Formula  Symmetry  experimental value  Theory  Volume per atom [Å³ per atom]
Fe2Co4AlSi  P4/mmm  -  GGA-PBE  11.4
CrTi3N4  Pm-3m  -  r²SCAN  9.3
CeZr2Si2C  P4/mmm  -  GGA-PBE  19.3
Ni3SiAs5  Pmn2_1  -  r²SCAN  15.9
VNi2  Cmcm  VNi2 (Immm): volume = 11.57 Å³/atom (diffraction)  r²SCAN  11.2
Pb2BiVO6  Cmc21  Pb2BiVO6 (Pc): volume = 16.36 Å³/atom (diffraction)  r²SCAN  16.5
CsK2Ag3P2  R-3m  -  r²SCAN+rVV10  26.9
BaZrSe3 (barium zirconium selenide)  Pnma  -  r²SCAN  28.5